PBEsol gives Pt5Rh3 (I4/mmm) (+1% biaxial strain in the (001) plane) a lattice constant a of 5.527 Å, a lattice constant c of 7.634 Å, a density of 18.29 g/cm³, a mean distance to the nearest neighbour of 2.731 Å, a shortest distance from Pt to its first shell of neighbours of 2.731 Å and a longest distance from Pt to its first shell of neighbours of 2.763 Å.

PET-MAD-S 1.6+D3(BJ) (machine-learned potential) predicts that 3R-GaSe has a bulk modulus of 33 GPa. Experimentally, GaSe (P-6m2) has a bulk modulus of 35.5 GPa (synchrotron X-ray diffraction in a diamond anvil cell).

PBE predicts that hexagonal close-packed Ru (at 6 GPa) has a density of states within about 0.2 eV of the Fermi level of 0.787 states/eV per atom and a mean Fermi velocity of 6.869 10⁵ m/s.

PBEsol gives PbSi5Ge6 (P3m1) a formation energy of 0.11 eV/atom.